DFT results

At the PBEsol level, a slab model of the (111) surface of In2Pt (film thickness ~15 Å) shows a calculated energy band gap of 0.00 eV. According to LDA, a freestanding sheet of monoclinic ordered InTe0.5Se0.5 (Cm) (thickness 1 layer) has a calculated energy band gap of 1.30 eV. At the HSE06@PBE level, orthorhombic Ta2O5 (Pmmn) shows a calculated energy band gap of 4.00 eV. Measurements on Ta2O5 (phase not stated) find a band gap of 4.0 eV (n-type). According to HSE06@PBE, monoclinic Al8Te3Se3S2 (Pm) has a calculated energy band gap of 1.56 eV. At the AM05 level, the (110) facet of cubic GeNiSi (F-43m) (thickness t = 9.9 Å) shows a calculated energy band gap of 0.00 eV. At the PBEsol level, the (111) surface of Ru (Fm-3m) (19.6 Å film) shows a calculated energy band gap of 0.00 eV. In the lab, bulk Ru (phase not stated) shows a band gap of 0 eV (a metal, no gap). According to PBE0+D3(BJ)-ATM, the (11-20) facet of rhombohedral InCdScO4 (R3m) (thickness t = 3.4 Å) has a calculated energy band gap of 4.29 eV. At the GW (G0W0 from PBE) level, tetragonal GaBP2 (P-4m2) shows a calculated energy band gap of 1.04 eV. According to r2SCAN, the (10-10) facet of hcp Os (thickness t = 7.1 Å) has a calculated energy band gap of 0.00 eV. As measured, bulk Os (P63/mmc) has a band gap of 0 eV (a metal, no gap). At the r2SCAN level, monoclinic Zn2MgO3 (Cm) shows a calculated energy band gap of 1.89 eV. In the lab, Zn2MgO3 (alloy, P63mc) shows a band gap of 3.99 eV (film, optical transmission). At the r2SCAN level, InGa2Al3As5P (Cm) shows a calculated energy band gap of 1.52 eV. At the HSE06 level, tetragonal BVS4 (I-4) shows a calculated energy band gap of 1.49 eV. At the vdW-DF-cx level, the (11-20) facet of hexagonal FeNi (P-6m2) (thickness t = 8.8 Å) shows a calculated energy band gap of 0.00 eV. According to r2SCAN, cubic MgO (Fm-3m) has a calculated energy band gap of 5.73 eV. Measurements on it find a band gap of 7.8 eV (rock-salt, approximate). At the HSE06@PBE level, the (11-20) surface of Al2PAs (P3m1) (3.9 Å film) shows a calculated energy band gap of 2.87 eV. At the PBE0@PBE level, WMoS2Se2 (Pm) shows a calculated energy band gap of 1.85 eV. Experimentally, WMoS2Se2 (alloy, P63/mmc) has an optical gap of 1.74 eV (nanostructure, UV-Vis absorbance).